Computed values

LAK predicts that tetragonal AgIr5 in P4/mmm, No. 123 has a volume of 15.4 Å³/atom. GGA-PBEsol predicts that monoclinic Mo2NbO8 in C2/m, No. 12 has a volume of 16.2 Å³/atom. GGA-PBEsol predicts that rhombohedral AlLaS3 in R-3c, No. 167 (-3% uniaxial strain along [1-100]) has a volume of 19.9 Å³/atom. r2SCAN meta-GGA gives monoclinic CuCa2F8 in C2/m, No. 12 a volume of 12.9 Å³/atom. PET-OMAD-S+D3(BJ) (machine-learned potential) gives triclinic C16H4F6P2Se2 in P-1, No. 2 (at 3 GPa) (remark: doubtful: it relaxed to a cell whose proportions differ from the given one's by over 8%) a volume of 10.6 Å³/atom. GGA-PBEsol gives rhombohedral Al5B2P2As5 in R3m, No. 160 (+3% biaxial strain in the (0001) plane) a volume of 20.4 Å³/atom. r2SCAN meta-GGA gives monoclinic AuAg2RbS2 in C2/m, No. 12 (C2/m order with 33% unlike pairs) a volume of 28.4 Å³/atom. GGA-PBEsol gives tetragonal Al6CrZr in P4/mmm, No. 123 a volume of 15.7 Å³/atom. r²SCAN+SOC predicts that trigonal CdCu2SrSb2 in P-3m1, No. 164 has a volume of 22.8 Å³/atom. DFT-LDA predicts that tetragonal Ga2Co2Yb in I4/mmm, No. 139 (-3% biaxial strain in the (001) plane) has a volume of 14.8 Å³/atom. DFT-LDA predicts that rhombohedral Si7C6Ge in R3m, No. 160 (at 3 GPa) has a volume of 11.4 Å³/atom. GGA-PBEsol gives Al6PSb5 in Pmmm (at 6 GPa) a volume of 19.2 Å³/atom. HSE06 hybrid DFT predicts that orthorhombic V6ZrHfGe4 in Amm2, No. 38 has a volume of 15.2 Å³/atom. rigid-ion Morse (force field) gives MgZnO2 in Cm (+1.6% biaxial strain in the (001) plane) a volume of 12.0 Å³/atom. SevenNet-0+D3(BJ) (machine-learned potential) gives orthorhombic C4H6N2S2Sn in Pmmn, No. 59 (at 2 GPa) a volume of 11.8 Å³/atom. In the lab, C4H6N2S2Sn (Pmmn) at ambient pressure shows a volume of 13.92 Å³/atom (174 K, diffraction). r2SCAN meta-GGA gives wurtzite-derived Zn2PN3 (-1% biaxial strain in the (001) plane) a volume of 10.3 Å³/atom. GGA-PBEsol gives Cd5SnS5Se in P3m1 a volume of 20.8 Å³/atom. PET-OMat-S (machine-learned potential) gives Ga3Al5As3Sb5 in R3m a volume of 27.7 Å³/atom. HSE06 hybrid DFT gives cubic CdMgRb2F6 in Fm-3m, No. 225 a volume of 15.4 Å³/atom. HSE06+D3 predicts that monoclinic C7H4BrNS in P2_1, No. 4 (at 4.5 GPa) has a volume of 10.4 Å³/atom. SOGGA gives tetragonal Cu2SiTe4 in I-42m, No. 121 a volume of 25.7 Å³/atom. r2SCAN meta-GGA predicts that rhombohedral Ni4Mo in R-3m, No. 166 has a volume of 11.8 Å³/atom. Experiment gives Ni4Mo (I4/m) a volume of 11.66 Å³/atom (diffraction). r2SCAN meta-GGA gives monoclinic Sn2SrRb2S4 in C2/m, No. 12 (+1% biaxial strain in the (001) plane) a volume of 31.0 Å³/atom. HISS predicts that rhombohedral MnB2GeO6 in R-3, No. 148 (spins ferromagnetic) has a volume of 9.1 Å³/atom. DFT-LDA gives Heusler Co2MnSi in Fm-3m, No. 225 (+2% biaxial strain in the (111) plane) a volume of 10.7 Å³/atom. Experimentally, unstrained Co2MnSi (Fm-3m) has a volume of 11.09 Å³/atom (diffraction). HSE06+D3 gives C6H14N4O4S2 in P-1 (at 1 GPa) a volume of 9.5 Å³/atom. In the lab, C6H14N4O4S2 (P-1) at ambient pressure shows a volume of 10.85 Å³/atom (300 K, diffraction). rVV10 predicts that GaBi4Se7 in P-3m1 has a volume of 28.7 Å³/atom. GGA-PBEsol gives triclinic Sn3Ga2Cd2 in P-1, No. 2 (P-1 order with 50% unlike pairs) a volume of 23.7 Å³/atom. r2SCAN meta-GGA gives chalcopyrite CdGeAs2 (-2.4% biaxial strain in the (100) plane) a volume of 24.7 Å³/atom. MS2 predicts that LiLuNiPb in F-43m (+0.5% biaxial strain in the (001) plane) has a volume of 16.9 Å³/atom. r2SCAN meta-GGA predicts that rhombohedral Sc2CdSiO6 in R3, No. 146 has a volume of 10.8 Å³/atom. GGA-PBEsol gives rhombohedral AlTi2C in R3m, No. 160 a volume of 13.6 Å³/atom.